First-principles data

crystal	symmetry	system	method	V/N [Å3/atom]	expt.
HfMo2	Fd-3m	-	r2SCAN	17.9	volume = 17.90 Å³/atom (diffraction)
Y3BAs4	P3m1	P = 8 GPa	PBE	25.2	-
Nb3Ir3SnGeSi2	Pm	-	PBEsol	17.1	-
Nb3Co3Ge2Si	P-62m	-	PBEsol	13.6	-
AuAgGa2	Fm-3m	-	PBE	18.1	-
BaSrMn2O6	P-6m2	spins alternating (0001) planes	PBE	13.3	-
InNbS4	P-6m2	-	PBE+D3(BJ)	20.0	-
TiSi2TaC4	P3m1	-	PBE	12.2	-
InGa2P2As	P3m1	P = 4 GPa	PBEsol	21.5	-
wurtzite GaN	P63mc	at 4 GPa	LDA	11.0	GaN (P63mc) at ambient pressure: volume = 11.52 Å³/atom (diffraction)
PbHfO3	R3m	under biaxial strain of -1% in the (0001) plane	PET-OMat-S (machine-learned potential)	14.4	unstrained PbHfO3 (Pbam): volume = 14.12 Å³/atom (diffraction)
ordered In0.5Ga0.5AlO3	Cm	under biaxial strain of +1% in the (001) plane	PBE	11.3	-
RuCoNiSi6	P3m1	under biaxial strain of +2% in the (0001) plane	PET-OMat-S (machine-learned potential)	14.1	-
Ag5InSnSb	Pmm2	-1.5% biaxial strain in the (001) plane	LDA	18.9	-
ordered Ba0.5Sr0.5TiO3	P4/mmm	-	PET-OMAD-S (machine-learned potential)	12.2	-
wurtzite InP	P63mc	-	r2SCAN+D4	25.5	InP (F-43m): volume = 25.03 Å³/atom (diffraction)
LiAuMoCl6	R3	-	rev-vdW-DF2	22.4	-
GeTi3O8	Cmmm	-	PET-OMat-S (machine-learned potential)	10.5	-
AuZr2	I4/mmm	-	LDA	20.0	volume = 20.52 Å³/atom (diffraction)
clinopyroxene MgGeO3	C2/c	P = 1.5 GPa	PBEsol+D3(BJ)	10.7	MgGeO3 (C2/c) at ambient pressure: volume = 10.88 Å³/atom (293 K, diffraction)
ordered Sc0.6In0.4N	R-3m	under biaxial strain of -1.2% in the (0001) plane	PET-OMAD-S (machine-learned potential)	11.5	-
Zn2Cu	Fd-3m	-	SevenNet-l3i5 (machine-learned potential)	13.8	-
PbAl2SnO6	P4/mmm	-	SCAN	10.2	-
B1 PbSe	-	-	SevenNet-0 (machine-learned potential)	30.1	volume = 28.71 Å³/atom (diffraction)